ramsdellite TiO2, iridium-on-titanium substitution (Ir(Ti)), sublattice concentration 1/8 / LDA+U / total magnetization of the cell 1 Bohr magnetons / maximum atom-resolved spin moment 0.565 Bohr magnetons
LaYTiO5 (P1), neutral titanium antisite on the lanthanum site (Ti(La)), relative to the pure elements, supercell of 32 atoms / GAM (remark: doubtful: it includes the strain energy of another functional's geometry) / formation enthalpy 1.04 eV
Sc2TaBC (C2) / rev-vdW-DF2 (remark: doubtful: it includes the strain energy of another functional's geometry) / ΔE_mix vs. C2/c Sc2TaC2 and C2/c Sc2TaB2 -4.888 meV atom⁻¹
CuAg4Au3Al (Cm) / PET-OMat-S (machine-learned potential) / isotropic aggregate VS 1.335 km/s / elastic Debye temperature θD 175.5 K
LaNiRuGe2 (I-4m2), neutral nickel antisite on the ruthenium site (Ni(Ru)), relative to the pure elements, supercell of 25 atoms / DFT-HSE06 (remark: doubtful: it includes the strain energy of another functional's geometry) / formation enthalpy 0.30 eV
Sc3In3Ga2N8 (P2/m), neutral indium-site vacancy (V(In)) (site 2 of 2), relative to the pure elements, supercell of 32 atoms / N12 / formation enthalpy 3.33 eV
D03 Fe3Ga (Fm-3m) / PBEsol+DMFT / largest screened d-shell local moment in the paramagnetic phase 2.349 Bohr magnetons / instantaneous d-shell moment (maximum over sites) 2.629 Bohr magnetons
VCr(010) surface (Cmmm), film thickness 10.4 Å / mBEEF / near-Fermi-level density of states (DOS, window half-width ≈ 0.2 eV) 0.948 states/eV per atom
Sc4ZrZn(110) surface (P4/mmm), film thickness 9.1 Å / DFT-HSE06 / WF 3.03 eV
MgZr3Pt2PdAl2 (Cm), neutral magnesium antisite on the platinum site (Mg(Pt)), relative to the pure elements, supercell of 27 atoms / r²SCAN+SOC (remark: doubtful: it includes the strain energy of another functional's geometry) / formation enthalpy 3.15 eV
MnFeCoPd (P4mm) / DFT-PBEsol / near-Fermi-level density of states (DOS, window half-width ≈ 0.4 eV) 1.237 states/eV per atom / spin polarization near the Fermi level 12.46 % / maximum atom-resolved spin moment 2.685 Bohr magnetons
Ti3Co2Pd2As4 (Pm), platinum-on-palladium substitution (Pt(Pd)) (10-fold site), sublattice concentration 1/6 / r²SCAN+SOC / near-Fermi-level density of states (DOS, window half-width ≈ 0.4 eV) 0.632 states/eV per atom
Hf4PdCu(110) surface (P4/mmm), film thickness 4.5 Å / DFT-HSE06 / near-Fermi-level density of states (DOS, window half-width ≈ 0.2 eV) 0.875 states/eV per atom
ZrTi3Co2Ni2Ge4 (Pm) / DFT-HSE06 / formation energy from the elements -0.60 eV/atom
ZnGa2O4 (I4_1/amd), palladium-on-gallium substitution (Pd(Ga)), sublattice concentration 1/8 / DFT-HSE06 / theoretical energy gap between occupied and unoccupied states 1.511 eV / total magnetization of the cell 0.999 Bohr magnetons / maximum atom-resolved spin moment 0.591 Bohr magnetons
Cs2SnCl4Br2(100) surface (I4/mmm), film thickness 11.3 Å / DFT-HSE06 / theoretical bandgap 3.61 eV
CuZn3Ga (Cmcm) / rev-vdW-DF2 / near-Fermi-level density of states (DOS, window half-width ≈ 0.2 eV) 0.212 states/eV per atom
PbMn2Cl6 (P-31m), (10-11) surface, 12.4 Å film / DFT-r2SCAN / electron affinity χ 3.67 eV
Li4Ba2As3P (Amm2) / PET-OMAD-S (machine-learned potential) / isotropic aggregate VS 2.701 km/s / elastic Debye temperature θD 322.1 K
Ti8Si2CN3 (Cm) / vdW-DF3-opt2 / near-Fermi-level density of states (DOS, window half-width ≈ 0.4 eV) 0.506 states/eV per atom
Rh3Cu (I4/mmm), silver-on-copper substitution (Ag(Cu)), doped with 10% silver / vdW-DF3-opt2 / near-Fermi-level density of states (DOS, window half-width ≈ 0.4 eV) 1.490 states/eV per atom
Cd2Zn2S3Se(11-20) surface (R3m), film thickness 6.0 Å / DFT-HSE06 / surface formation energy 0.41 J m-2
GdPdSb2(100) surface (P4/nmm), film thickness 8.8 Å / DFT-PBEsol / theoretical bandgap 0.00 eV
Ge2Te (P2_1/m) / SCAN+rVV10 / near-Fermi-level density of states (DOS, window half-width ≈ 0.4 eV) 0.148 states/eV per atom
UCr6P4 (P-6m2) / DFT-HSE06 / near-Fermi-level density of states (DOS, window half-width ≈ 0.4 eV) 0.713 states/eV per atom
FeCo6Ni5(001) surface (Immm), film thickness 15.5 Å / DFT-PBEsol / near-Fermi-level density of states (DOS, window half-width ≈ 0.2 eV) 1.207 states/eV per atom / spin polarization near the Fermi level -72.09 % / maximum atom-resolved spin moment 2.530 Bohr magnetons
BaCoTaO5(010) surface (C2/c), film thickness 9.5 Å / HSE03 / magnetic moment per atom 0.50 Bohr magnetons per atom
LiLa2NbO6(010) surface (P2_1/c), film thickness 11.5 Å / DFT-HSE06 / mean nearest-neighbor separation 2.026 Å / slab thickness between the outermost nuclei 10.76 Å / smallest interatomic separation 1.842 Å
Dion–Jacobson layered perovskite CsBa2Nb3O10, neutral barium-site vacancy (V(Ba)), periodic cell with 32 atoms / DD-r²SCANH / theoretical widest DOS gap near the Fermi level EF 0.714 eV / theoretical energy gap between occupied and unoccupied states 0.000 eV / total magnetization of the cell 2 Bohr magnetons / maximum atom-resolved spin moment 0.627 Bohr magnetons [expt.: CsBa2Nb3O10 (P4/mmm): optical gap 3.25 eV (with about 10% of Ba₃Nb₅O₁₅ in the sample, at an unstated temperature, by diffuse reflectance, on a powder)]
Hf4ZrSe10 (C2/m) / rVV10 / hole effective mass (harmonic mean over directions) 0.425 m_e
Sc3In7 (P-1), Zr substituting for Sc (next to 10 In and 2 Sc), 1 in 9 / DFT-HSE06 / near-Fermi-level density of states (DOS, window half-width ≈ 0.4 eV) 0.404 states/eV per atom
Sc4Cu5Ag (Amm2) / MACE-MPA-0 (machine-learned potential) / isotropic aggregate VS 2.613 km/s / elastic Debye temperature θD 339.9 K